Simulation summary

We ran r2SCAN on D019 MoCo₃ and found that its near-Fermi-level density of states (DOS, window half-width ≈ 0.2 eV) is 0.628 states/eV per atom, its spin polarization P close to the Fermi level is 21.50 % and its highest spin magnetic moment among all atomic sites is 0.817 Bohr magnetons.
We ran r2SCAN on YAlC in Cmcm and found that its near-Fermi-level density of states (DOS, window half-width ≈ 0.2 eV) is 0.122 states/eV per atom, its isotropically averaged Drude plasma energy is 2.780 eV and its directionally averaged resistivity–mean free path product is 42.02 10⁻¹⁶ Ω m².
We ran HISS on BiCuO4 in Cmmm (remark: doubtful: it relaxed to a cell whose proportions differ from the given one's by over 8%) and found that its near-Fermi-level density of states (DOS, window half-width ≈ 0.2 eV) is 0.147 states/eV per atom.
When PtCoO₂ delafossite is calculated with r2SCAN+rVV10, the near-Fermi-level density of states (DOS, window half-width ≈ 0.2 eV) is 0.112 states/eV per atom.
When Y₃GeS₂ in P3̄m1 is calculated with LDA, the near-Fermi-level density of states (DOS, window half-width ≈ 0.2 eV) is 0.331 states/eV per atom.
We ran r2SCAN on VSn₃ in I4/mmm and found that its near-Fermi-level density of states (DOS, window half-width ≈ 0.2 eV) is 0.679 states/eV per atom, its average Fermi velocity is 4.714 10⁵ m/s and its spin polarization P close to the Fermi level is 39.59 %.
When Cd₃SnSeTe₃ in P4/mmm is calculated with LDA, the near-Fermi-level density of states (DOS, window half-width ≈ 0.2 eV) is 0.259 states/eV per atom.
When CsCl-type CoAl (applied [001]–[110] shear of +3%) is calculated with r2SCAN+rVV10, the near-Fermi-level density of states (DOS, window half-width ≈ 0.2 eV) is 0.394 states/eV per atom, the average Fermi velocity is 3.169 10⁵ m/s, the strain energy is 5.125 meV per atom and the shearing stress is 4.958 GPa.
We ran r2SCAN on Ta7Pt in I4/mmm and found that its near-Fermi-level density of states (DOS, window half-width ≈ 0.2 eV) is 0.674 states/eV per atom.
When HfRh₂Pt in P4/mmm (keeping the HfRh₂Ni lattice) is calculated with LDA, the near-Fermi-level density of states (DOS, window half-width ≈ 0.2 eV) is 0.525 states/eV per atom and the average Fermi velocity is 5.639 10⁵ m/s.
When ScHfSnN in P6₃mc is calculated with PBEsol, the near-Fermi-level density of states (DOS, window half-width ≈ 0.2 eV) is 0.393 states/eV per atom, the GH is 84.51 GPa, the VRH-averaged elastic modulus E is 210.8 GPa, the single-crystal elastic constant C11 is 243.1 GPa, the single-crystal elastic constant C12 is 68.05 GPa and the single-crystal elastic constant C13 is 97.56 GPa.
When YAg₂Al in Fm3̄m is calculated with HSE06, the near-Fermi-level density of states (DOS, window half-width ≈ 0.2 eV) is 0.298 states/eV per atom and the average Fermi velocity is 8.030 10⁵ m/s.
We ran PBEsol+SOC on Nb6AlBi in Pm-3 and found that its near-Fermi-level density of states (DOS, window half-width ≈ 0.2 eV) is 1.305 states/eV per atom.
When TiPtS₂Se₂ in P3̄m1 (pressure: 6 GPa) is calculated with LDA, the near-Fermi-level density of states (DOS, window half-width ≈ 0.2 eV) is 0.257 states/eV per atom.
When Pd2AuInSn in P3m1 is calculated with SCAN, the near-Fermi-level density of states (DOS, window half-width ≈ 0.2 eV) is 0.393 states/eV per atom.
When hexagonal MnCoGe in P63/mmc (+2.4% biaxial strain in the (10-10) plane) is calculated with r2SCAN, the near-Fermi-level density of states (DOS, window half-width ≈ 0.2 eV) is 0.375 states/eV per atom, the spin polarization P close to the Fermi level is -0.06 %, the highest spin magnetic moment among all atomic sites is 3.710 Bohr magnetons, the strain energy is 10.48 meV per atom and the mean in-plane stress σ∥ (positive = tensile) is 5.386 GPa. When MnCoGe (hexagonal Ni2In-type, P63/mmc) is measured, the ordered moment is 2.4 μB (for Mn, NMR).
We ran r2SCAN+SOC on Ge₃C in P4̄m2 and found that its near-Fermi-level density of states (DOS, window half-width ≈ 0.2 eV) is 0.057 states/eV per atom.
When hexagonal ZrO in P6̄2m (applied [0001]–[11̄00] shear of +3.6%) is calculated with r2SCAN, the near-Fermi-level density of states (DOS, window half-width ≈ 0.2 eV) is 0.030 states/eV per atom, the strain energy is 7.211 meV per atom and the shearing stress is 4.981 GPa.
We ran PBEsol on SbAlNP in P2221 and found that its near-Fermi-level density of states (DOS, window half-width ≈ 0.2 eV) is 0.149 states/eV per atom.
When Zr₄GeC₂As in P6̄m2 is calculated with WC, the near-Fermi-level density of states (DOS, window half-width ≈ 0.2 eV) is 0.380 states/eV per atom.
We ran r2SCAN+SOC on Au₂Pd₂SnSb in R3m (keeping the Au₂In₂SnSb lattice) and found that its near-Fermi-level density of states (DOS, window half-width ≈ 0.2 eV) is 0.473 states/eV per atom.
We ran AM05 on NiPd₃In₂ in P3̄m1 and found that its near-Fermi-level density of states (DOS, window half-width ≈ 0.2 eV) is 0.433 states/eV per atom.
When zinc-blende SnGe (pressure: 2 GPa) is calculated with PBEsol, the near-Fermi-level density of states (DOS, window half-width ≈ 0.2 eV) is 0.033 states/eV per atom.
When V2Ir3Al in P4/mmm is calculated with LAK, the near-Fermi-level density of states (DOS, window half-width ≈ 0.2 eV) is 0.762 states/eV per atom.